DFT results

B11 ZrAg (space group P4/nmm)
functional: PBEsol
calculated band gap: 0.00 eV

Fe3TlSe3 (space group P63/m)
functional: PET-OMat-S (machine-learned potential)
lowest optical-branch frequency at the BZ center (negative for an imaginary mode): 22.67 cm⁻¹

Ti3SiO8 (space group C2/m)
functional: PBE
D_calc: 4.136 g/cm^3
nearest-neighbor distance averaged over all atoms: 1.870 Å
a-axis lattice constant: 9.048 Å
b-axis lattice constant: 5.834 Å
cell length c: 4.559 Å
angle β between the conventional lattice vectors a and c: 90.12 deg

rutile WO2 (space group P42/mnm)
functional: PBEsol
remark: doubtful: it includes the strain energy of another functional's geometry
formation energy from the elements: -1.96 eV per atom
observed: WO2 (P21/c): formation enthalpy = -589.6 kJ/mol (298 K, Kubaschewski thermochemical tables)

cubic CaVO3 (space group Pm-3m), at 6 GPa
functional: r2SCAN
mean atomic volume: 10.5 Å³/atom

ordered Hf0.5Zr0.5C (space group R-3m), +0.8% (11-20) biaxial strain
functional: WC
electronic density of states near the Fermi level (within about 0.2 eV): 0.151 states/eV per atom
average electron speed at the Fermi level: 5.915 10⁵ m/s

MgAuP (space group Pnma)
functional: LDA
electronic density of states near the Fermi level (within about 0.4 eV): 0.171 states/eV per atom

RhIn3 (space group P42/mnm)
functional: r2SCAN
remark: doubtful: it includes the strain energy of another functional's geometry
formation energy from the elements: -0.36 eV per atom

ZnGeO2 (space group Cmc21)
functional: LDA
orientationally averaged effective hole mass (harmonic average): 0.665 mₑ

In4SnSiO10 (space group Amm2)
functional: PBEsol
mean atomic volume: 13.2 Å³/atom

Al2CO (space group P-6m2)
functional: PBE
calculated band gap: 1.76 eV

Pb2HfZrO6 (space group P4mm)
functional: PBE
electron band mass: 0.32 mₑ

W3MoS4Se4 (space group Cm), +0.8% (100) biaxial strain
functional: PBE+D3(BJ)
a-axis lattice constant: 25.54 Å
b-axis lattice constant: 3.242 Å
cell length c: 5.602 Å
D_calc: 7.977 g/cm^3
nearest-neighbor distance averaged over all atoms: 2.450 Å
shortest S nearest-neighbour distance: 2.401 Å

ordered Ga0.5Al0.5Sb (space group P3m1), +2% (11-20) biaxial strain, out-of-plane dimension fixed
functional: PBEsol
nearest-neighbor distance averaged over all atoms: 2.684 Å
shortest Ga nearest-neighbour distance: 2.682 Å
largest Ga–ligand distance in the first coordination shell: 2.701 Å

14H-SiC, -3.6% (0001) biaxial strain, out-of-plane dimension fixed
functional: MEAM (force field)
energy relative to the unstrained structure: 52.58 meV per atom
avg. in-plane stress (+ = tension): -24.00 GPa

ordered Sn0.25Si0.75C (space group P-43m), uniaxially strained by +1.6% along [111]
functional: r2SCAN
mean atomic volume: 11.7 Å³/atom

LuNi5 (space group P6/mmm), +2.4% (11-20) biaxial strain, out-of-plane dimension fixed
functional: PBEsol
electronic density of states near the Fermi level (within about 0.2 eV): 1.060 states/eV per atom
degree of spin polarisation around EF: -28.68 %
maximum local spin moment: 0.355 Bohr magnetons
energy relative to the unstrained structure: 17.45 meV per atom
avg. in-plane stress (+ = tension): 8.725 GPa

GeSi3C3Sn (space group P3m1)
functional: GFN1-xTB (tight binding)
remark: without LO-TO splitting
highest-frequency Γ mode without LO–TO splitting: 790 cm⁻¹

CsOs2O6 (space group Fd-3m), at 3 GPa
functional: r2SCAN
a-axis lattice constant: 10.09 Å
D_calc: 7.891 g/cm^3
nearest-neighbor distance averaged over all atoms: 2.035 Å
shortest Os nearest-neighbour distance: 1.899 Å
largest Os–ligand distance in the first coordination shell: 1.899 Å
volume change: -1.906 %
observed: CsOs2O6 (β-pyrochlore, Fd-3m) at ambient pressure: a = 10.149 Å

cubic CaZrO3 (space group Pm-3m)
functional: HSEsol
calculated minimum direct energy gap: 5.267 eV

hexagonal close-packed Ag, +1.2% (10-10) biaxial strain
functional: SCC-DFTB (tight binding)
mean atomic volume: 19.4 Å³/atom
observed: unstrained Ag (P63/mmc): volume = 17.81 Å³/atom (diffraction)

WNbS3Se, sheet, +1.5% uniaxial strain in its plane, at right angles to a shortest lattice vector, other dimensions held
functional: LDA
remark: doubtful
work function Φ: 6.10 eV

TlNbO4 (space group Cmmm)
functional: MACE-MPA-0 (machine-learned potential)
compression modulus: 131 GPa

2H-WSe2 (space group P63/mmc), -3% (0001) biaxial strain
functional: GFN1-xTB (tight binding)
calculated band gap: 1.18 eV
observed: unstrained WSe2 (layer-type, P63/mmc): band gap = 1.2 eV